First-principles data

1. O2Ti-II, +1.6% [001] uniaxial strain: GFN1-xTB (tight binding) strain-induced change in total energy 1.628 meV atom⁻¹, uniaxial tensile stress (negative in compression) 3.513 GPa
2. B2 FeTi: r²SCAN mean atomic volume 12.7 Å³ per atom; vs experiment: volume 13.18 Å³/atom (diffraction)